Calculated properties

## scandium aluminate perovskite (Pnma)
LAK results
formation energy per atom: -3.5 eV/atom

## strontium copper oxychloride (Sr2CuO2Cl2) (I4/mmm)
PBE0 results
Cu spin magnetic moment m_s: 0.68 Bohr magnetons
experiment: ordered moment 0.34 μB (K2NiF4 type, single crystal, for Cu, 10 K, neutron diffraction)

## ThCr2Si2-type Pd2LaAs2
GGA-PBE results
formation energy per atom: -0.9 eV/atom

## zinc-blende CdTe (F-43m)
HSE06+D3 results
highest phonon frequency as q → 0 including the nonanalytic term: 175 1/cm
longitudinal optical phonon frequency at the Γ point: 175 1/cm
experiment: zone-centre LO phonon 169 cm⁻¹ (zincblende)

## zinc-blende CdS (F-43m)
SCAN results
elastic constant C33: 74.2 GPa
elastic constant C44: 26.8 GPa
elastic constant C66: 26.8 GPa

## potassium nonahydridorhenate(VII) (K2ReH9) (P-62m)
revPBE+D3 results
lattice parameter along the a axis: 9.414 angstrom
lattice parameter c: 5.453 angstrom
experiment: a = 9.607, c = 5.508 Å (hexagonal)

## FeSi-type rhenium monosilicide
r2SCANh results
lattice parameter along the a axis: 4.755 angstrom
experiment: a = 4.775 Å (powder)

## Os2Sc (P63/mmc)
AM05 results
volume: 16 Å3/atom

## C15 TaV2 (Fd-3m)
r2SCAN+D3 results
volume: 15 Å3/atom
experiment: volume 15.29 Å³/atom (diffraction)

## rock-salt barium selenide (Fm-3m)
HSE06+D3 results
volume: 35 Å3/atom
experiment: volume 35.94 Å³/atom (diffraction)

## thallium arsenic selenide (Tl3AsSe3) (R3m)
vdW-DF-cx results
elastic constant C33: 36.8 GPa
elastic constant C44: 8.7 GPa
elastic constant C66: 8.4 GPa
experiment: C33 37.2 GPa (acoustic velocity), C44 8.15 GPa (acoustic velocity)

## schreibersite (triiron phosphide)
PBE0 results
volume: 13 Å3/atom

## marcasite iron ditelluride (Pnnm)
B3LYP results
lattice parameter along the a axis: 5.351 angstrom
b-axis lattice constant: 6.423 angstrom
lattice parameter c: 3.991 angstrom
experiment: a = 5.29, b = 6.27, c = 3.86 Å (on the paper's own axes)

## Ti2Ag (I4/mmm)
rVV10 results
volume: 18 Å3/atom

## In2Zn3S6 (P3m1)
r²SCAN results
calculated minimum direct energy gap: 0.26 eV
experiment: band gap 2.8 eV (optical absorption)

## SnF4 (I4/mmm)
PBE0 results
volume: 14 Å3/atom
experiment: volume 13.01 Å³/atom (diffraction)

## nickel orthovanadate (Ni3V2O8) (Cmce)
vdW-DF3-opt2 results
compression modulus: 140 GPa
experiment: bulk modulus 139 GPa (orthorhombic kagome staircase, 298 K, third-order Birch-Murnaghan fit, synchrotron X-ray diffraction)

## monoclinic Ni3Ta
r2SCAN+D3 results
volume: 12 Å3/atom
experiment: Ni3Ta (Pmmn): volume 12.34 Å³/atom (diffraction)

## c-boron phosphide
GGA-PBEsol results
formation energy per atom: -0.4 eV/atom
experiment: formation enthalpy -115.5 kJ/mol (cubic, 298 K)

## La3Te4 (I-43d)
AM05 results
calculated band-gap energy: 0.0 eV

## Mo10Ag6O33 (P-1)
revPBE results
remark: it relaxed far from the starting structure
volume: 20 Å3/atom
experiment: volume 13.71 Å³/atom (diffraction)

## zinc-blende ZnS (F-43m)
r2SCAN0 results
G_iso: 36.2 GPa
Young's modulus of a randomly oriented polycrystal: 94.6 GPa
Poisson's ratio (polycrystalline average): 0.305
elastic constant C11: 110 GPa
elastic constant C12: 66.4 GPa
elastic constant C13: 66.4 GPa
experiment: shear modulus 33 GPa (cubic, polycrystal, 293 K, isotropic average from single-crystal data), Young's modulus 74 GPa (polycrystal, standard CVD), Poisson's ratio 0.29 (sphalerite, CVD material), C11 107.9 GPa (cubic, single crystal, 298 K), C12 64.4 GPa (zincblende, single crystal, 298 K)

## MnP-type nickel monosilicide (Pnma)
LAK results
formation energy per atom: -0.3 eV/atom
experiment: formation enthalpy -89.9 kJ/mol, or -0.466 eV/atom (298 K)

## CrLiGe2O6 pyroxene
vdW-DF-cx results
remark: in its own antiferromagnetic order
total magnetic moment per atom: 0.0 μ_B/atom